Calculations on Pb2AlNbO6 (P4/mmm) (+1% uniaxial strain along [110]) with PBE yield a theoretical band gap Eg of 0.94 eV.

Measurements on HfO2 (phase not stated) find a band gap of 5.6 eV (approximate, gate dielectric). With r2SCAN, we obtain for anatase HfO2 a theoretical band gap Eg of 5.05 eV.

With PBEsol, we obtain for hexagonal Mn3Pt3SbP2 (#174) a theoretical band gap Eg of 0.00 eV.

With PBEsol, we obtain for orthorhombic RbPbI3 (#63) a theoretical band gap Eg of 2.27 eV.

Calculations on hexagonal Cd3B2Ge3C2 (#187) (at 3 GPa) with MS2 yield a theoretical band gap Eg of 0.00 eV.

With r2SCAN, we obtain for Nb4W3Mo (Pm) (-1.5% biaxial strain in the (001) plane) a theoretical band gap Eg of 0.00 eV.

Calculations on CrVS4 (P-6m2) (-1.5% biaxial strain in the (0001) plane) with LDA (VWN) yield a theoretical band gap Eg of 0.00 eV.

With PBE, we obtain for LiAg3Ir2O6 (C2/m) (-1% uniaxial strain along [010]) a theoretical band gap Eg of 0.00 eV.

Calculations on WMo3Te8 (Pmm2) (-0.8% biaxial strain in the (010) plane) with rev-vdW-DF2 yield a theoretical band gap Eg of 0.73 eV.

With GW (G0W0@PBE), we obtain for trigonal Ga2AlP3 (#156) (-2% uniaxial strain along [0001]) a theoretical band gap Eg of 2.04 eV.

Experiment gives LaBiFe2O6 (orthorhombic perovskite, Pnma) a band gap of 2.17 eV (ceramic, UV-Vis-NIR diffuse reflectance). With PBE, we obtain for rhombohedral LaBiFe2O6 (#146) a theoretical band gap Eg of 0.84 eV.

With PBEsol, we obtain for rhombohedral Mg4SnSeTe4 (#160) a theoretical band gap Eg of 0.17 eV.

Measurements on unstrained Ba2YInSe5 (Cmc21) find a band gap of 2.31 eV (powder, diffuse reflectance). With HSE06@PBE, we obtain for orthorhombic Ba2YInSe5 (#36) (+1% biaxial strain in the (001) plane) a theoretical band gap Eg of 1.96 eV.

With PBEsol, we obtain for rhombohedral B2NP (#160) a theoretical band gap Eg of 0.20 eV.

In experiments on InTe (I4/mcm), the band gap is 0.22 eV (polycrystal, optical absorption). With HSE06, we obtain for InTe (C2/m) (remark: doubtful: the step to a band edge, which was taken from another method's bands, may not hold here) a theoretical band gap Eg of 0.55 eV.

With rev-vdW-DF2, we obtain for orthorhombic Bi2CoAlO6 (#25) (-0.8% biaxial strain in the (001) plane) (remark: not the ground state; doubtful: the gap is so narrow that the bands may be crossed or inverted) a theoretical band gap Eg of 0.14 eV.

Calculations on tetragonal GaZn (#123) with LDA yield a theoretical band gap Eg of 0.00 eV.

Calculations on rhombohedral KNbO3 (R3m) with HSE06@PBE yield a theoretical band gap Eg of 4.00 eV.

Calculations on hexagonal IrRhPt6 (#187) with PBE yield a theoretical band gap Eg of 0.00 eV.

Calculations on a sheet of PbSnO2 (+1.5% uniaxial strain along a shortest lattice vector) with HSE06 yield a theoretical band gap Eg of 3.32 eV.

With HSE06, we obtain for ZnSiN2 (R3m) (-1.5% biaxial strain in the (10-10) plane) a theoretical band gap Eg of 1.95 eV.

Calculations on monoclinic Au10SnBi (#5) (+0.8% uniaxial strain along [100]) with PBEsol yield a theoretical band gap Eg of 0.00 eV.

With GW (G0W0@PBE), we obtain for trigonal YAlN2 (#156) (on the lattice of InAlN2) a theoretical band gap Eg of 2.62 eV.

With r2SCAN, we obtain for an ultrathin sheet of NbTiS4 a theoretical band gap Eg of 0.00 eV.

Calculations on cubic TiOS (#216) with PBEsol (remark: doubtful: the gap is so narrow that the bands may be crossed or inverted) yield a theoretical band gap Eg of 0.05 eV.

Calculations on orthorhombic BaSrZrRuO6 (#47) with PBE yield a theoretical band gap Eg of 0.00 eV.

In experiments on unstrained La2O3 (P-3m1), the band gap is 6.0 eV (approximate). With PBE0@PBE, we obtain for hexagonal La2O3 (#164) (-3% biaxial strain in the (0001) plane, other dimensions held) (remark: doubtful: the step to a band edge, which was taken from another method's bands, may not hold here) a theoretical band gap Eg of 6.40 eV.

Calculations on ZnCdSn2O6 (R3) with PBE yield a theoretical band gap Eg of 1.08 eV.

With r2SCAN+rVV10, we obtain for rhombohedral Cr2Te3 (#148) (+3.6% uniaxial strain along [0001]) a theoretical band gap Eg of 0.00 eV.

Calculations on tetragonal ZrTi3O8 (#115) (+1.2% biaxial strain in the (001) plane) with PBE yield a theoretical band gap Eg of 1.96 eV.

Calculations on orthorhombic TiMo2TaTe8 (#25) with r2SCAN yield a theoretical band gap Eg of 0.00 eV.

Calculations on RuNiAl2 (P4/mmm) (+1.5% biaxial strain in the (001) plane) with PBE yield a theoretical band gap Eg of 0.00 eV.